Computed values

Zr2Pr2O5S2 (I4/mmm) (P = 5 GPa) was studied in DFT-HSE06, where its net spin moment equals 0.36 μB per atom.
Within HSE06+D3(BJ), NiFeTe (P-3m1) is found to have a net spin moment of 1.18 μB per atom.
CdGaFe6 (P4/mmm) (constrained to the Fe6GaIn lattice) was studied in LDA (VWN), where its net spin moment equals 1.80 μB per atom.
Within PBEsol+U, KMnF3 (potassium manganese fluoride) (I4/mcm) ([001] axis strained uniaxially by -3%) (remark: not the ground state) is found to have a net spin moment of 1.00 μB per atom.
VBaBr6 (R-3) was studied in DFT-r2SCAN, where its net spin moment equals 0.12 μB per atom.
Within DFT-r2SCAN, MnNiCa3O6 (R-3c) ((11-20) biaxial strain, ε = -1.2%) (remark: not the ground state) is found to have a net spin moment of 0.45 μB per atom.
ZnMnS2 (P3m1) (spins antiparallel between neighbouring (10-11) planes) was studied in DFT-PBEsol, where its net spin moment equals 0.00 μB per atom.
Within DFT-PBEsol, AlCr2LuO6 (R3) is found to have a net spin moment of 0.60 μB per atom.
Within DFT (LDA), InCo3Fe2 (C2/m) is found to have a net spin moment of 1.56 μB per atom.
KLaRu2O6 (C2/m) was studied in TASK, where its net spin moment equals 0.40 μB per atom.
Within DFT-HSE06, UPSe (P4/nmm) ([001] axis strained uniaxially by +2.4%) is found to have a net spin moment of 0.89 μB per atom. Experimentally, unstrained UPSe (I4/mmm) has a saturation moment per atom of 0.3433 μB (5 K, spontaneous moment from easy-axis magnetisation).
GaFeO4 (P2_1/c) was studied in DFT-PBEsol (remark: not the ground state), where its net spin moment equals 0.50 μB per atom.
Pd3FePt4 (P4/mmm) was studied in optB88-vdW, where its net spin moment equals 0.47 μB per atom.
Al3MnY3SiGe (P-6) (spins antiparallel between neighbouring (0001) planes) was studied in HISS, where its net spin moment equals 0.00 μB per atom.
CeOF (cerium oxyfluoride) (P6_3/mmc) was studied in PBEsol+SOC, where its net spin moment equals 0.32 μB per atom.
VMnCsF6 (P-31m) was studied in DFT-PBEsol, where its net spin moment equals 0.78 μB per atom.